formula & space group & case & observed & method & computed E$_g$ [eV] \\
\hline
rubidium cesium thorium oxide (Rb$_2$Cs$_2$ThO$_4$) & C2/m & - & - & hybrid DFT (HSE06) & 2.87 \\
intermetallic Cu$_2$Ga$_3$ & P$\bar{3}$m1 & +2.25% strain along [0001], no Poisson relaxation & - & DFT-PBEsol & 0.00 \\
CsIO3 & R3m & - & band gap = 4.2 eV (powder) & vdW-DF3-opt2 & 2.69 \\
rock-salt AsIn & - & -1% (001) biaxial strain & unstrained AsIn (zincblende, F-43m): band gap = 0.35 eV (298 K, direct) & HISS & 0.00 \\